Simulation summary

When unstrained LiO (P63/mmc) is measured, the highest zone-centre phonon is 790 cm⁻¹ (powder, Raman). hexagonal LiO (P63/mmc) (+1.5% shear strain between [0001] and [11-20]) was studied in DFT-PBEsol (remark: without LO-TO splitting), where its top zone-centre optical mode equals 825 cm⁻¹. InBiTe2 (R3m) was studied in PET-OMAD-S (machine-learned potential) (remark: without LO-TO splitting), where its top zone-centre optical mode equals 117 cm⁻¹.